According to DFT (PBEsol), InTe (space group Fm-3m) has a K_0 of 49 GPa. When it is measured, the bulk modulus is 69.7 GPa (6-coordinate). According to DFT (r2SCAN), V2CO (space group I41/amd) has a volume per atom of 9 Å³/atom. According to DFT (r2SCAN), SbGa4As5 (space group R3m) has a formation energy from the elements of -0.2 eV per atom. According to SevenNet-l3i5+D3(BJ) (machine-learned potential), In2Ga4PAs5 (space group Pmm2) (-2.4% [001] uniaxial strain) has a volume per atom of 24 Å³/atom. At the DFT (PBEsol) level, orthorhombic barium silicide (-3% [010] uniaxial strain) shows a strain-induced change in total energy of 4.397 meV atom⁻¹ and a uniaxial stress σ (positive in tension) of -1.675 GPa. At the DFT (PBEsol) level, Sb3Al2N5 (space group I-4m2) (remark: doubtful: two programs disagree under PBEsol) shows a formation energy from the elements of -0.1 eV per atom. At the r²SCAN+D3(BJ) level, Li2InAlSe4 (space group I-4) shows a CBM effective mass of 0.30 m₀. At the DFT (r2SCAN) level, NaCuO (space group I4/mmm) shows a ρ_calc of 3.814 g/cc, an avg. NN distance r_NN of 1.999 angstrom, a lattice parameter a of 8.749 angstrom, a unit cell dimension c of 4.665 angstrom and a mean distance d_avg of the 4 nearest atoms from the Na site of 2.350 angstrom. In experiments on NaCuO (I4/mmm), a = 8.87, c = 4.67 Å (diffraction).